Simulation summary

ZnLiCsS2 (No. 119) / HSE06 / calculated smallest valence-to-conduction band gap at the same k-point 3.773 eV
ordered NaMg0.5Hg0.5F3 (No. 146), +0.5% [1-100] uniaxial strain / GW (G0W0@PBE) / calculated smallest valence-to-conduction band gap at the same k-point 6.098 eV
PtZr2S6 (No. 164), +1% [1-100] uniaxial strain / MN15 / calculated smallest valence-to-conduction band gap at the same k-point 3.533 eV
zinc-blende MgTe, +1% [001] uniaxial strain / PBEsol+D3(BJ)-ATM / calculated smallest valence-to-conduction band gap at the same k-point 2.476 eV; vs experiment: unstrained MgTe (F-43m): band gap = 3.5 eV (quoted in the Experimental column of Table 1)
Al5InAs3P3 (No. 156), -2% biaxial strain parallel to (0001) / r2SCAN / calculated smallest valence-to-conduction band gap at the same k-point 1.692 eV
Bi4S4I3Cl (Cm), on the lattice of Bi4Se4I3Cl / HSE06+D3(BJ) / calculated smallest valence-to-conduction band gap at the same k-point 2.455 eV
Bi2Ca4O (No. 139), under +2.25% shear between [001] and [110] / HSE06 / calculated smallest valence-to-conduction band gap at the same k-point 1.760 eV / strain-induced change in total energy 1.153 meV per atom / shear stress component 0.619 GPa
B2 BaTe, (001) plane strained biaxially by -1.5%, remaining dimensions unchanged / HSE06 / calculated smallest valence-to-conduction band gap at the same k-point 1.647 eV
InSbSeTe2 (C2/m), +3% uniaxial strain along [010], other dimensions held / HISS / calculated smallest valence-to-conduction band gap at the same k-point 0.641 eV
LaLi2AgP2 (No. 164) / HSE06 / calculated smallest valence-to-conduction band gap at the same k-point 0.903 eV / directionally averaged hole effective mass (harmonic mean) 0.391 m_0
Mo3S3Se2Te (No. 8) / GFN1-xTB (tight binding) (remark: doubtful: it relaxed to a cell whose proportions differ from the given one's by over 8%) / calculated smallest valence-to-conduction band gap at the same k-point 1.323 eV
MgInNO (Pmc21) / HSE06 / calculated smallest valence-to-conduction band gap at the same k-point 1.787 eV
ZnCa3O4 (No. 139) / rSCAN / calculated smallest valence-to-conduction band gap at the same k-point 3.519 eV
Ge5Si (No. 4) / optB88-vdW / calculated smallest valence-to-conduction band gap at the same k-point 0.560 eV
Cs3RbCu2P2 (Pm) / HSE06 / calculated smallest valence-to-conduction band gap at the same k-point 1.683 eV
Sn2Ge2STe2Se (Pm) / DD-r2SCANH / calculated smallest valence-to-conduction band gap at the same k-point 1.001 eV
ordered In0.25Ga0.75Se0.875S0.125 (No. 156), (0001) plane strained biaxially by +1%, remaining dimensions unchanged / CAM-B3LYP / calculated smallest valence-to-conduction band gap at the same k-point 3.750 eV
Ruddlesden-Popper Ba2ZrO4 (I4/mmm), -4.5% biaxial strain in the (001) plane / r2SCAN / calculated smallest valence-to-conduction band gap at the same k-point 3.873 eV
Sr4P2HBr (No. 166) / DD-PBE0 / calculated smallest valence-to-conduction band gap at the same k-point 2.763 eV
Ga2MgSe2Te2 (No. 5), +1% biaxial strain parallel to (100) / HSE06 / calculated smallest valence-to-conduction band gap at the same k-point 2.283 eV
AlAu2NaF6 (No. 148) / r2SCAN0 / calculated smallest valence-to-conduction band gap at the same k-point 3.788 eV
GeS2 (No. 122), +2.4% uniaxial deformation along [110], cell otherwise fixed / HSE06 / calculated smallest valence-to-conduction band gap at the same k-point 3.954 eV / strain-induced change in total energy 1.408 meV per atom / applied uniaxial stress (σ > 0 for tension) 0.749 GPa
TaLi3O4 (No. 12), -3% biaxial strain parallel to (001) / HSE06 / calculated smallest valence-to-conduction band gap at the same k-point 3.771 eV; vs experiment: unstrained TaLi3O4 (alloy, Fm-3m): smallest direct gap = 4.95 eV (diffuse reflectance)
ordered In0.5Al0.5P0.5As0.5 (No. 25), (010) plane strained biaxially by -3.6%, remaining dimensions unchanged / LDA / calculated smallest valence-to-conduction band gap at the same k-point 1.098 eV